{"formula": "In₄SnTe₇", "sg": "Pmn2₁", "xc": "r2SCAN+rVV10", "compression modulus [GPa]": 18}
{"formula": "Al₅As₃Se₃", "sg": "Cm", "xc": "r²SCAN", "compression modulus [GPa]": 53}
{"formula": "CaAg₁₀Al₂", "sg": "C2/m", "xc": "r²SCAN", "compression modulus [GPa]": 91}
{"formula": "tri-α-PbO2-type zinc tantalate", "xc": "r²SCAN", "compression modulus [GPa]": 182}
{"formula": "Na₂ZnSe₂", "sg": "Ibam", "xc": "r2SCAN+rVV10", "compression modulus [GPa]": 32}
{"formula": "Li₂WF₆", "sg": "P3̄1m", "xc": "r2SCAN+U", "compression modulus [GPa]": 68}
{"formula": "La₃GaO", "sg": "Pm3̄m", "xc": "r2SCAN+rVV10", "compression modulus [GPa]": 75}
{"formula": "Sc₃CoC₄", "sg": "Immm", "xc": "r2SCAN+rVV10", "compression modulus [GPa]": 187}
{"formula": "HfSe", "sg": "P4/nmm", "xc": "r²SCAN", "compression modulus [GPa]": 57}
{"formula": "MgCd2Se3", "sg": "Cmc21", "xc": "r²SCAN", "compression modulus [GPa]": 51}
{"formula": "cinnabar (mercury sulfide)", "sg": "P3₂21", "xc": "r2SCAN+rVV10", "compression modulus [GPa]": 25, "measured": "bulk modulus = 19.4 GPa (cinnabar, powder, compressibility data)"}
{"formula": "AgZn₂BO₄", "sg": "I4̄", "xc": "r²SCAN", "compression modulus [GPa]": 169}
{"formula": "mayenite electride (Ca₆Al₇O₁₆)", "xc": "r²SCAN", "compression modulus [GPa]": 105}
{"formula": "CaPtGe₂", "sg": "Immm", "xc": "r²SCAN", "compression modulus [GPa]": 100}
{"formula": "HoNiAl", "sg": "P6̄2m", "xc": "r²SCAN", "compression modulus [GPa]": 103}
{"formula": "Cu₂InBSe₄", "sg": "I4̄", "xc": "r2SCAN+rVV10", "compression modulus [GPa]": 79}
{"formula": "Sc₅Te₃", "sg": "P6₃/mcm", "xc": "r2SCAN+rVV10", "compression modulus [GPa]": 77}
{"formula": "Sr₂Pd", "sg": "Pnma", "xc": "r²SCAN", "compression modulus [GPa]": 30}
{"formula": "Y₁₆PdAl₁₅O₄₈", "sg": "P1̄", "xc": "GGA-PBEsol", "compression modulus [GPa]": 202}
{"formula": "Ta₃Ru₄Cu", "sg": "Pmmm", "xc": "r²SCAN", "compression modulus [GPa]": 260}
{"formula": "Gd₃InN", "sg": "Pm3̄m", "xc": "r2SCAN+rVV10", "compression modulus [GPa]": 89}
{"formula": "Hg₃Cd₈OsSe₁₂", "sg": "P1", "xc": "r2SCAN+rVV10", "compression modulus [GPa]": 51}
{"formula": "LiAl₃As₂Te₂", "sg": "P4̄m2", "xc": "r²SCAN", "compression modulus [GPa]": 47}
{"formula": "K₂AgP", "sg": "Cmcm", "xc": "r²SCAN", "compression modulus [GPa]": 25}
{"formula": "Zn2TiO4", "sg": "I-42d", "xc": "r²SCAN", "compression modulus [GPa]": 127, "measured": "Zn2TiO4 (alloy, Fd-3m): bulk modulus = 162 GPa (synchrotron XRD in a diamond-anvil cell)"}
{"formula": "Zr₂V₂FeCo", "sg": "Amm2", "xc": "r²SCAN", "compression modulus [GPa]": 126}
{"formula": "NbIr5", "sg": "Cmmm", "xc": "r²SCAN", "compression modulus [GPa]": 344}
{"formula": "Sc5In", "sg": "Cmmm", "xc": "r²SCAN", "compression modulus [GPa]": 62}
{"formula": "FeTiTaO₆", "sg": "P4₂nm", "xc": "r²SCAN", "compression modulus [GPa]": 224}
{"formula": "Mg₄Al₃", "sg": "P6/mmm", "xc": "r²SCAN", "compression modulus [GPa]": 55}
{"formula": "CdZnTe₂", "sg": "I4̄2d", "xc": "r²SCAN", "compression modulus [GPa]": 45}
{"formula": "TiMnGe₂", "sg": "Pbam", "xc": "r²SCAN", "compression modulus [GPa]": 114}